First-principles data

AlAsBa2Se6 [#123]
functional: PBE
E_f: -0.89 eV per atom

güggenite (Cu2MgO3), biaxially strained by +3% in the (001) plane
functional: CHGNet 0.3.0 (machine-learned potential)
energy relative to the unstrained structure: 10.69 meV/atom
mean in-plane stress σ_∥ (positive = tensile): 5.515 GPa

InSbSeTe2, sheet, +3% biaxial strain in its plane
functional: HSE06@PBE
remark: doubtful
electron affinity (EA): 4.92 eV

MoS2Se2Ta [#187]
functional: LDA
electronic density of states near the Fermi level (within about 0.2 eV): 0.449 states/eV per atom

cubic Na3PS4, uniaxial [111] strain of +3%
functional: HSE06@PBE
theoretical lowest direct bandgap: 3.290 eV
measured: unstrained Na3PS4 (P-421c): band gap = 4.05 eV (powder, UV-vis diffuse reflectance)

GeSiO4 [Cmmm], on the lattice of SnSiO4
functional: HSE06@PBE
theoretical electronic band gap: 2.89 eV

wurtzite GaP [P63mc]
functional: PBEsol
remark: without LO-TO splitting
ω_max(Γ): 370 cm^-1
measured: GaP (zinc blende, F-43m): highest zone-centre phonon = 367.3 cm⁻¹ (300 K, Raman scattering)

Ni2GeSi [Pmm2], +2.4% uniaxial strain along [001]
functional: PBEsol
maximum distance from Ni to its first-shell neighbors: 2.709 angstrom
average strain perpendicular to the loading direction: -0.697 %

Ge3PbSn4 [#156]
functional: GFN1-xTB (tight binding)
Voigt–Reuss–Hill shear modulus: 16.20 GPa
polycrystalline Young's modulus (Hill): 44.63 GPa
elastic constant C11: 80.78 GPa
elastic constant C12: 51.84 GPa
elastic constant C13: 44.97 GPa
elastic constant C33: 101.7 GPa

B1 PbSe, input structure in space group R3m
functional: PW91
remark: doubtful: it includes the strain energy of another functional's geometry
relative energy vs. the Cmcm polymorph: -57.18 meV/atom

fcc Co
functional: PBEsol
cell volume per atom: 10.4 A^3/atom
measured: volume = 11.17 Å³/atom (diffraction)

CoF6FeRb [#12]
functional: r2SCAN
magnetic moment per atom: 0.33 Bohr magnetons per atom

Cl2Fe [#12]
functional: PBE+D2
remark: not the ground state
largest single-site spin moment (m_max): 3.431 μB
measured: Cl2Fe (R-3m): ordered moment = 4.2 μB (for Fe, 4.2 K)

WV3O8 [C2/m]
functional: MACE-MPA-0 (machine-learned potential)
cell volume per atom: 11.1 A^3/atom

ordered Zr0.75Hf0.25O2 [#115], biaxially strained by -1% in the (001) plane
functional: PBEsol
remark: doubtful
reciprocal of the direction-averaged inverse hole effective mass: 1.186 m_e

Co2IrNi [#156]
functional: PBEsol
mean Fermi velocity ⟨v_F⟩: 2.680 10⁵ m/s
spin polarisation near the Fermi level: -25.99 %
largest single-site spin moment (m_max): 1.818 μB

ordered Ta0.2Nb0.8P [#12]
functional: PBE
E_f: -0.63 eV per atom

AlAuO2 [#123]
functional: r2SCAN
theoretical electronic band gap: 0.00 eV

O6Pb2SnTi [#25], biaxially strained by +0.75% in the (100) plane
functional: PBE
energy relative to the unstrained structure: 0.597 meV/atom
mean in-plane stress σ_∥ (positive = tensile): 1.142 GPa

ordered Ga1.5Al0.5O3 [#8], biaxially strained by -1.5% in the (001) plane
functional: PET-OMat-S (machine-learned potential)
energy relative to the unstrained structure: 4.743 meV/atom
mean in-plane stress σ_∥ (positive = tensile): -4.767 GPa

KBiTi2O6 [Amm2]
functional: LAK
reciprocal of the direction-averaged inverse hole effective mass: 1.584 m_e

PbGeCSi [Pm], +1.5% biaxial strain in the (001) plane, other dimensions held
functional: PBEsol
remark: doubtful
electronic density of states near the Fermi level (within about 0.2 eV): 0.222 states/eV per atom

O2Zr [#137]
functional: r2SCAN
cell volume per atom: 11.3 A^3/atom
measured: volume = 11.16 Å³/atom (diffraction)

PbZnS2 [Cm], -1.5% biaxial strain in the (010) plane
functional: LDA
theoretical electronic band gap: 0.88 eV

AgAuTe [#63]
functional: PBEsol
remark: doubtful; without LO-TO splitting
ω_max(Γ): 191 cm^-1

In6PAs5 [Cm], -4.5% biaxial strain in the (100) plane
functional: PBEsol
theoretical electronic band gap: 0.00 eV

CoCO3 [R-3c], +3% uniaxial strain along [0001], other dimensions held
functional: PBE
remark: without LO-TO splitting
ω_max(Γ): 1326 cm^-1

AlBN2 [#164], under 1.5 GPa pressure
functional: PBE+D3(BJ)
average electron effective mass: 0.73 m_e

FeNaNb2O6 [#123], under 5 GPa pressure
functional: PBE
magnetic moment per atom: 0.32 Bohr magnetons per atom

SeSn, isolated sheet, using the GeSe cell parameters
functional: HSE06
theoretical lowest direct bandgap: 1.700 eV

C3Nb2Ta [#71], biaxially strained by +1% in the (001) plane
functional: r2SCAN
theoretical electronic band gap: 0.00 eV

ordered InSe0.5S0.5 [#164]
functional: PET-OMAD-S+D3(BJ) (machine-learned potential)
Voigt–Reuss–Hill shear modulus: 18.32 GPa
polycrystalline Young's modulus (Hill): 47.28 GPa
elastic constant C11: 72.51 GPa
elastic constant C12: 30.74 GPa
elastic constant C13: 19.54 GPa
elastic constant C33: 58.40 GPa